Simulation summary

Task: estimate the optB88-vdW result for trigonal AlIn2Ga3Sb6 (space group P31m) (remark: doubtful: it includes the strain energy of another functional's geometry).
Answer: formation energy per atom -0.11 eV/atom

Q: What does optB88-vdW give for V_C^0 in monoclinic TaNbC (space group C2/m) (+1.5% biaxial strain in the (11-20) plane, 24-atom supercell)?
A: The calculated occupied-unoccupied gap is 0.000 eV.

Task: estimate the GGA-PBEsol result for delafossite CuRhO2.
Answer: calculated maximum gap around the Fermi energy 0.654 eV and calculated occupied-unoccupied gap 0.654 eV
Measurements on it find an optical gap of 1.9 eV (roughly, at an unstated temperature, by diffuse reflectance, on a powder).

Task: estimate the PET-OMAD-S (machine-learned potential) result for a two-dimensional structure of monoclinic ZrSnSe4 (space group P2/m) (1L) (remark: doubtful: it includes the strain energy of another functional's geometry).
Answer: formation energy per atom -0.78 eV/atom